Computed values

Calculations on ordered Mg$_{0.5}$Cd$_{0.5}$Te (space group P$\bar{4}$m2) ((001)-plane biaxial strain: +2.4%) with PET-OMAD-S+D3(BJ) (machine-learned potential) yield a volume of 33 Å³/atom.

Calculations on Nb$_{2}$ReZn (space group P4/mmm) with HSE06 yield a bulk modulus of 198 GPa.

With r2SCAN, we obtain for LaIn$_{2}$Ge$_{2}$ (space group P$\bar{3}$m1) a formation energy of -0.5 eV/atom.

With HSE06+D3, we obtain for Mg$_{2}$Al$_{2}$Se$_{3}$Te$_{2}$ (space group P$\bar{3}$m1) a theoretical smallest direct gap of 3.032 eV.

With LDA, we obtain for Ca2Pd3Ga (space group R-3m) a formation energy of -0.8 eV/atom.

With HSE06+BSE, we obtain for MgSeO4 (space group I-4) a binding energy of the lowest direct exciton of 3.024 eV, an energy of the lowest bright exciton of 4.590 eV and a refractive index at 589 nm with excitons of 1.539.

With HISS, we obtain for Sc3CoPt2 (space group P4/mmm) a density of states within about 0.4 eV of the Fermi level of 0.341 states/eV per atom, a spin polarisation near the Fermi level of 31.01 % and a largest spin moment on one atom of 1.703 μB.

Calculations on Hf2WRu (space group P4/mmm) with PBEsol yield a formation energy of -0.3 eV/atom.

Calculations on 1T-TiTe2 (space group P-3m1) (+1% uniaxial strain along [1-100]) with SCAN+rVV10 yield a density of states within about 0.2 eV of the Fermi level of 0.434 states/eV per atom, a mean Fermi velocity of 4.025 10⁵ m/s, an energy relative to the unstrained cell of 0.306 meV/atom and a uniaxial stress, positive in tension of 0.606 GPa.

With PBEsol, we obtain for BaSr$_{2}$Sb$_{2}$ (space group P$\bar{3}$m1) (remark: doubtful: it relaxed to a cell whose proportions differ from the given one's by over 8%) a bulk modulus of 29 GPa.

Calculations on AuCuAl$_{2}$Se$_{4}$ (space group I$\bar{4}$) (applied [100]–[001] shear of +1.12%) with r2SCAN yield a lowest optical phonon at the zone centre (negative if imaginary) of 12.05 cm⁻¹.

With r2SCAN, we obtain for Al2GaInN4 (space group C2/m, No. 12) (under 12 GPa) (remark: without LO-TO splitting) a highest zone-center phonon frequency of 750 cm-1.

With r2SCAN, we obtain for La$_{3}$YBi$_{4}$ (space group Cmmm) (applied [100]–[001] shear of +4.5%) a mean distance to the nearest neighbour of 3.203 Å, a shortest distance from La to its first shell of neighbours of 3.217 Å and a longest distance from La to its first shell of neighbours of 3.418 Å.

With PBEsol, we obtain for AuCu$_{6}$Ge (space group P$\bar{6}$m2) a density of states within about 0.2 eV of the Fermi level of 0.338 states/eV per atom, a shear modulus (Hill average) of 48.72 GPa, a Young's modulus (Hill average) of 132.6 GPa, an elastic constant C11 of 232.3 GPa, an elastic constant C12 of 137.2 GPa and an elastic constant C13 of 111.5 GPa.

Calculations on Mg4CdZnO6 (space group P-3m1) with PBEsol yield a volume of 10 Å³/atom.

With PBEsol, we obtain for Ca$_{2}$AuSn (space group P4/mmm) an elastic constant C33 of 79.20 GPa, an elastic constant C44 of 34.62 GPa, a Drude plasma energy (mean over directions) of 5.670 eV, a Drude plasma energy (in the basal plane) of 6.418 eV, a Drude plasma energy (along c) of 3.752 eV and a resistivity times mean free path, ρλ (mean over directions) of 13.87 10⁻¹⁶ Ω m².

Calculations on monoclinic Ag$_{2}$CO$_{3}$ (under an applied pressure of 12 GPa) with r2SCAN (remark: without LO-TO splitting) yield a highest zone-center phonon frequency of 1585 cm-1.

With PET-OMat-S (machine-learned potential), we obtain for Cd3MgSe2Te2 (space group P3m1) an elastic constant C44 of 11.93 GPa, a Poisson's ratio (Hill average) of 0.342, a longitudinal speed of sound in a polycrystal of 3.413 km/s, a transverse speed of sound in a polycrystal of 1.672 km/s and an elastic Debye temperature of 175.1 K.

Calculations on La$_{4}$Ti$_{3}$O$_{12}$ (space group R$\bar{3}$) ((11$\bar{2}$0)-plane biaxial strain: +1.2%) with PET-OMat-S (machine-learned potential) yield a volume of 13 Å³/atom. As measured, unstrained La4Ti3O12 (R-3) has a volume of 12.33 Å³/atom (diffraction).

Calculations on AgAuBr$_{2}$Cl$_{2}$ (space group P$\bar{1}$) ((001)-plane biaxial strain: -1.5%) with r2SCAN+D3(BJ) (remark: without LO-TO splitting) yield a highest zone-center phonon frequency of 338 cm-1.

Calculations on Hf$_{2}$ZrTi$_{3}$Al$_{6}$ (space group C2/m) with rMS-RPBEl yield a formation energy of -0.4 eV/atom.

With PBEsol, we obtain for MoAlO$_{4}$ (space group Cmmm) a lowest optical phonon at the zone centre (negative if imaginary) of 146.2 cm⁻¹.

Calculations on CsSiS$_{3}$ (space group P$\bar{1}$) (ε_[100] = -1.5%, uniaxial) with r2SCAN yield a lattice constant a of 6.120 Å, a lattice constant b of 7.040 Å, a lattice constant c of 7.833 Å, a density of 3.022 g/cm³, a mean distance to the nearest neighbour of 2.419 Å and a shortest distance from S to its first shell of neighbours of 2.143 Å.

Calculations on TiSi$_{2}$C$_{3}$ (space group P6$_{3}$mc) (ε_[0001] = +1%, uniaxial) with PET-MAD-S 1.6 (machine-learned potential) yield an energy relative to the unstrained cell of 1.289 meV/atom and a uniaxial stress, positive in tension of 3.835 GPa.

With CAM-B3LYP, we obtain for NiAs-type BaO a theoretical band gap of 6.9 eV. Measurements on BaO (rocksalt, Fm-3m) find a band gap of 4.0 eV.

With SCAN, we obtain for ordered Ba$_{0.5}$Sr$_{0.5}$Ga$_{2}$ (space group P6/mmm) (remark: doubtful: it includes the strain energy of another functional's geometry) a formation energy of -0.6 eV/atom.

With GAM, we obtain for TiNbCu4Al2 (space group Pmm2) a density of states within about 0.2 eV of the Fermi level of 0.791 states/eV per atom.

With LDA, we obtain for Zr$_{2}$SiGeO$_{8}$ (space group I$\bar{4}$) a volume of 10 Å³/atom.

Calculations on In6P2As3Sb (space group Pmm2) with HISS yield a theoretical smallest direct gap of 0.544 eV.

With PET-OMAD-S (machine-learned potential), we obtain for Li$_{2}$AgAl$_{3}$Te$_{6}$ (space group P31m) a shear modulus (Hill average) of 11.94 GPa, a Young's modulus (Hill average) of 32.69 GPa, a highest zone-centre vibration of the computed cell of 343.6 cm⁻¹, an energy of mixing from AgAlTe2 and LiAlTe2 in the P3m1 structure of -1.81 meV/atom, a Poisson's ratio (Hill average) of 0.369 and a longitudinal speed of sound in a polycrystal of 3.345 km/s.

With PBEsol, we obtain for FeCdSn$_{2}$SbAs$_{3}$ (space group Cm) (remark: not the ground state) a density of states within about 0.2 eV of the Fermi level of 0.643 states/eV per atom, a spin polarisation near the Fermi level of -38.66 % and a largest spin moment on one atom of 2.249 μB.

With LDA, we obtain for Ca$_{2}$CdI$_{6}$ (space group P$\bar{3}$1m) a mean electronic relative permittivity of 4.669, a long-wavelength refractive index (mean over directions) of 2.161 and a birefringence (extraordinary less ordinary index) of -0.102.